Computed values

1. InN3Sc2 (P-3m1): PBE0 calculated energy gap 2.83 eV
2. ordered ZnSe0.75Te0.25 (Pmm2), under +3.6% shear between [100] and [001]: r²SCAN+rVV10 (remark: without LO-TO splitting) ω_max(Γ) 240 cm⁻¹
3. Ge2IrSr (R-3m), ε_biax = +0.75% in the (0001) plane: DFT-r2SCAN D(E) averaged from about 0.2 eV below to about 0.2 eV above E_F 0.586 states/eV per atom, average Fermi velocity 4.227 10⁵ m/s, strain-induced change in total energy 1.526 meV per atom, average in-plane normal stress (+ tensile, − compressive) 1.715 GPa
4. Bi3Br4S4Sb (P1), ε_biax = -1.2% in the (100) plane: SevenNet-0+D3(BJ) (machine-learned potential) volume 26.7 Å^3/atom
5. Cd4HgSe4Te (Imm2): DFT-PBEsol VRH shear modulus G 14.65 GPa, VRH Young's modulus 40.00 GPa, Poisson's ratio (Voigt–Reuss–Hill average) 0.365, longitudinal sound velocity v_l (polycrystalline) 3.341 km/s, transverse elastic wave velocity in the polycrystal 1.540 km/s, θ_D from the mean sound velocity 167.4 K
6. BrCl3Cs2I2Pb2 (Amm2): DFT (LDA) (remark: doubtful: it includes the strain energy of another functional's geometry) energy relative to the composition-weighted average of Cs2Pb2Cl5Br and Cs2Pb2I5Br in their Amm2 forms 2.816 meV per atom
7. AsClSe (P3m1), ε_biax = +1.5% in the (0001) plane: r²SCAN+D3(BJ) lowest ω_opt(Γ) (< 0 if imaginary) 82.07 cm⁻¹
8. AlBIn2P2Sb2 (P1): DFT-PBEsol harmonic mean of the directional hole effective masses 0.114 m0
9. GeC (P42/mnm): DFT-HSE06 calculated density 5.645 g cm⁻³, mean distance to the closest neighbouring atom 1.949 Å, a-axis length 5.563 Å, c-axis lattice parameter 3.218 Å, mean Ge-site bond distance (CN = 4) 1.976 Å
10. TiNb2Si2 (P4/mbm): PET-MAD-S 1.6 (machine-learned potential) bulk elastic modulus 159 GPa
11. Ge2O8TiZr (Imm2): DFT-HSE06 calculated energy gap 3.43 eV
12. AuBiMg (F-43m), at 3 GPa: DFT-HSE06 calculated energy gap 0.00 eV
13. ClLaSe (Pnma): r²SCAN+D4 static relative permittivity 17.9
14. PbS4Zn3 (P-43m): HLE17 harmonic mean of the directional hole effective masses 1.111 m0
15. CHf4N (I-4m2): WC (remark: doubtful: it includes the strain energy of another functional's geometry) E_form -1.10 eV atom⁻¹
16. Al3PSb2 (P3m1), on the lattice of Ga3PSb2: DFT (LDA) (remark: doubtful: the gap is so narrow that the bands may be crossed or inverted) calculated lowest direct bandgap 0.018 eV
17. Cr2Rh9V (P-3m1): PET-OMat-S (machine-learned potential) bulk elastic modulus 226 GPa
18. L10 NiPt (P4/mmm): TM net spin moment 0.53 μB/atom [observed: Ni0.5Pt0.5 (alloy, Fm-3m): saturation moment per atom 0.22 μB (average moment per atom)]
19. Al2Ru3Ta (P4/mmm): MS-B86bl D(E) averaged from about 0.2 eV below to about 0.2 eV above E_F 0.366 states/eV per atom
20. Mg4Hg2TeS5 (P1): DFT-HSE06 volume 25.2 Å^3/atom
21. Al2Ru3W (P4/mmm), ε_biax = +2% in the (100) plane: PET-OMat-S (machine-learned potential) average in-plane normal stress (+ tensile, − compressive) 6.318 GPa
22. rock-salt CaO (Fm-3m), +1% biaxial strain in the (110) plane: rigid-ion Morse (force field) lowest ω_opt(Γ) (< 0 if imaginary) 357.8 cm⁻¹
23. ScCoFeGe2 (I-4m2), -2.25% biaxial strain in the (001) plane: DFT-HSE06 (remark: without LO-TO splitting) ω_max(Γ) 378 cm⁻¹
24. CdMg2S4Zn (P-4m2): DFT-r2SCAN (remark: without LO-TO splitting) ω_max(Γ) 408 cm⁻¹